HSE06@PBE predicts that RuSe2 (space group Pa-3, #205) has a calculated energy band gap of 1.1 eV. Experimentally, RuSe2 (Pa-3) has a band gap of 0.9 eV.
DFT-PBE predicts that LiAg3O2 (space group Ibam) has a lattice constant a of 6.065 Å, a b of 10.01 Å, a lattice parameter c of 5.733 Å, a density of 6.922 g cm⁻³, an average nearest-neighbor distance of 2.098 Å and a minimum first-shell coordination distance d_min of O of 2.051 Å. Experiment gives it a = 5.974, b = 9.945, c = 5.694 Å (diffraction, on the paper's own axes) and a density of 7.04 g/cm³.
PBEsol0 predicts that YScAl2N4 (space group C2) has a calculated energy band gap of 2.7 eV.
DFT-PBEsol predicts that Ni2PtCuAl2 (space group P-4m2) has a density of 7.931 g cm⁻³, an average nearest-neighbor distance of 2.416 Å, a lattice constant a of 4.130 Å, a lattice parameter c of 5.279 Å and a mean bond length between the Ni site and its 10 nearest neighbours of 2.677 Å.
DFT-PBE gives Fe4Co3Ni (space group P4/mmm, #123) (+1.5% strain applied along the [110] axis) an average DOS within approximately ±0.2 eV of the Fermi level of 0.999 states/eV per atom, a spin polarization near the Fermi level of -70.84 %, a maximum local spin moment of 2.823 μ_B, a strain energy E_s of 0.342 meV atom⁻¹ and an applied uniaxial stress (σ > 0 for tension) of 0.825 GPa.
SevenNet-l3i5 (machine-learned potential) gives Ca2In3As3 (space group P4mm) (+1% uniaxial strain along [110]) a strain energy E_s of 0.095 meV atom⁻¹ and an applied uniaxial stress (σ > 0 for tension) of 0.113 GPa.
DFT-PBEsol gives Nb3TiO8 (space group P2/m, #10) an average DOS within approximately ±0.4 eV of the Fermi level of 0.470 states/eV per atom.
SevenNet-l3i5+D3(BJ) (machine-learned potential) gives ordered InSe0.5S0.5 (space group P-6m2, #187) (+0.8% biaxial strain parallel to (0001)) an average volume per atom of 28 A^3/atom.
DFT-PBE predicts that GdScO3 (space group Pnma, #62) has a distance from Sc to its farthest first-shell neighbor of 2.141 Å.
DFT-PBE gives ordered Sn0.4Si0.6 (space group R3m, #160) a density of 4.089 g cm⁻³, an average nearest-neighbor distance of 2.507 Å, a lattice constant a of 4.176 Å, a lattice parameter c of 51.91 Å and a mean bond length between the Sn site and its 4 nearest neighbours of 2.682 Å.
MACE-MPA-0+D3(BJ) (machine-learned potential) gives Sr2ZrSnO6 (space group P4mm) an E_form of -3.0 eV/atom.
DFT-r2SCAN gives KCaHfNbO6 (space group F-43m, #216) (remark: doubtful) a harmonic average of the effective mass of holes over crystal directions of 1.404 m0.
DFT-PBE gives NaCl-type LaAs (+1% strain applied along the [111] axis) a strain energy E_s of 0.671 meV atom⁻¹ and an applied uniaxial stress (σ > 0 for tension) of 0.770 GPa.
PET-OMAD-S (machine-learned potential) gives wurtzite InAs (space group P6_3mc, #186) (+1% strain applied along the [1-100] axis) an average volume per atom of 28 A^3/atom. As measured, unstrained InAs (F-43m) has a volume of 27.79 Å³/atom (diffraction).
DFT-r2SCAN predicts that Fe2CO (space group R-3m) (spins ferromagnetic) has a magnetic moment per atom of 1.0 μB/atom.
DFT-r2SCAN gives La3Ag3Si2Ge (space group P-6, #174) (-0.5% biaxial strain parallel to (0001)) a strain energy E_s of 0.500 meV atom⁻¹ and a mean in-plane stress σ_∥ (positive = tensile) of -0.594 GPa.